First-principles data

compound & symmetry & system & method & remark & result & experiment \\
\hline
SrCaZrTiO$_6$ & P$\bar{4}$2c & +1% uniaxial strain along [001] & r2SCAN+D3(BJ)-ATM & - & harmonic mean of the directional hole effective masses 1.389 m_0; energy difference ΔE with respect to the unstrained lattice 1.177 meV/atom; σ (uniaxial, tension positive) 2.983 GPa & - \\
zincblende zinc sulphide & F$\bar{4}$3m & - & PBE+D3 & - & V/N 19 Å³ per atom & volume 19.09 Å³/atom (diffraction) \\
HfTi$_2$O$_6$ & C2 & - & PBEsol & - & softest optical mode frequency at q = 0 (negative if unstable) 52.63 cm⁻¹; ε$_∞$ (isotropic average) 3.273; long-wavelength index of refraction (isotropic average) 1.809 & - \\
ZrSnSe$_2$Te$_2$ & - & freestanding sheet, +1.2% uniaxial strain along a shortest lattice vector & PBE & doubtful & density of states within about 0.2 eV of the Fermi energy 0.296 states/eV per atom & - \\
ScTlSe$_2$ & R$\bar{3}$m & -3.6% uniaxial strain along [0001] & PET-OMat-S (machine-learned potential) & without LO-TO splitting & highest-frequency Γ mode without LO–TO splitting 249 cm⁻¹ & - \\
high quartz (silicon dioxide) & - & at 6 GPa & BKS (force field) & - & V/N 13 Å³ per atom & SiO2 (P6222) at ambient pressure: volume 13.23 Å³/atom (diffraction) \\
FeAuSi$_2$ & Pmn2$_1$ & - & PET-OMat-S (machine-learned potential) & - & Voigt–Reuss–Hill shear modulus 60.90 GPa; E$_{Hill}$ 160.1 GPa; isotropic Poisson ratio (VRH) 0.315; longitudinal sound velocity v$_l$ (polycrystalline) 5.002 km s⁻¹; v$_t$ (polycrystal) 2.602 km s⁻¹; Debye characteristic temperature from elastic data 357.5 K & - \\
LaBiAl2O6 & R32 & - & PBEsol & - & crystal density 7.681 g/cc; avg. NN distance r$_{NN}$ 2.007 Å; cell length a 5.356 Å; c-axis lattice parameter 13.00 Å; mean Bi-site bond distance (CN = 3) 2.399 Å & - \\
InGaO$_3$ & Cm & +1% uniaxial strain along [010] & HSEsol & doubtful: it includes the strain energy of another functional's geometry & energy difference ΔE with respect to the unstrained lattice 2.602 meV/atom & - \\
CdZn$_3$O$_4$ & P$\bar{4}$3m & - & PBEsol & - & K$_0$ 134 GPa & - \\
MgZn$_2$O$_3$ & P3m1 & - & PBEsol & - & electron effective mass m* 0.22 m_0 & - \\
PdNi$_3$Si$_4$ & Pm & +1.2% uniaxial strain along [001] & PBEsol & - & maximum first-shell bond length around palladium 2.755 Å; ⟨ε$_⊥$⟩ -0.405 % & - \\
SiGe & P6$_3$/mmc & - & GFN1-xTB (tight binding) & - & density of states within about 0.2 eV of the Fermi energy 0.494 states/eV per atom; mean Fermi speed 6.309 10⁵ m/s; energy difference ΔE with respect to the P3m1 phase 363.4 meV/atom & - \\
In$_2$AlP$_3$ & I$\bar{4}$m2 & on the lattice of In2AlAs3 & r2SCAN & - & K$_0$ 46 GPa & - \\
W2Se3Te & P3m1 & - & GW (G0W0 from PBE) & - & calculated VBM–CBM gap 1.0 eV & - \\
antifluorite magnesium plumbide & - & on the lattice of Mg2Sn & PBE & doubtful & density of states within about 0.2 eV of the Fermi energy 0.112 states/eV per atom & - \\
In$_3$Al$_2$N$_2$Sb$_3$ & Imm2 & - & PET-OMat-S (machine-learned potential) & - & softest optical mode frequency at q = 0 (negative if unstable) 10.78 cm⁻¹ & - \\
CaTe$_3$ & P4/mmm & - & PBE & doubtful & density of states within about 0.2 eV of the Fermi energy 0.279 states/eV per atom & - \\
Ga$_2$AlN$_3$ & P3m1 & P3m1 order with 33% unlike pairs & PBEsol & - & formation energy per atom -0.9 eV/atom & - \\
WPb2 & P6222 & -1% biaxial strain in the (0001) plane & PET-MAD-S 1.6 (machine-learned potential) & - & energy difference ΔE with respect to the unstrained lattice 2.371 meV/atom; mean in-plane stress σ$_∥$ (positive = tensile) -1.764 GPa & - \\
PbZrO$_2$Se & P4/mmm & at 7.5 GPa & PBEsol & - & cell length a 4.080 Å; c-axis lattice parameter 5.242 Å; crystal density 7.792 g/cc; avg. NN distance r$_{NN}$ 2.325 Å; min. O–1NN distance 2.040 Å; maximum first-shell bond length around oxygen 2.040 Å & - \\
gallium(II) selenide & - & freestanding sheet & PBEsol & - & electron affinity (EA) 3.8 eV & - \\
neodymium orthoferrite & Pm$\bar{3}$m & at 10 GPa & rigid-ion Morse (force field) & not the ground state & V/N 11 Å³ per atom & NdFeO3 (Pnma) at ambient pressure: volume 11.82 Å³/atom (293 K, diffraction) \\
Co$_2$PtNi & Cmmm & - & PET-OMat-S (machine-learned potential) & without LO-TO splitting & highest-frequency Γ mode without LO–TO splitting 258 cm⁻¹ & - \\